First-principles data

sphalerite-type copper(I) fluoride | revPBE+D3 | lattice constant a 4.849 Å
kotoite-type magnesium orthoborate | r²SCAN+D4 | calculated least direct gap 6.59 eV
antifluorite potassium sulfide | PBEsol | volume 32.9 Å³/atom; vs experimental value: volume = 33.65 Å³/atom (diffraction)
melonite (nickel ditelluride) | vdW-DF3-opt2 | energy of formation -0.24 eV/atom; vs experimental value: formation enthalpy = -0.304 eV/atom (298 K)
Bi2Mo2O9 (P2_1/c, no. 14) | r²SCAN, corrected for spin-orbit coupling | calculated band gap 2.79 eV; vs experimental value: optical gap = 2.7 eV (direct transition assumed, diffuse reflectance Tauc plot)
LiBaB9O15 (R-3c) | AM05 | volume 11.7 Å³/atom; vs experimental value: volume = 11.43 Å³/atom (diffraction)
Rb2ZrF6 (P-3m1) | r²SCANh | energy of formation -3.71 eV/atom
monoclinic TaNi3 | PET-OMat (a learned potential that was trained on PBE), at its own relaxed structure and not DFT's | energy of formation -0.36 eV/atom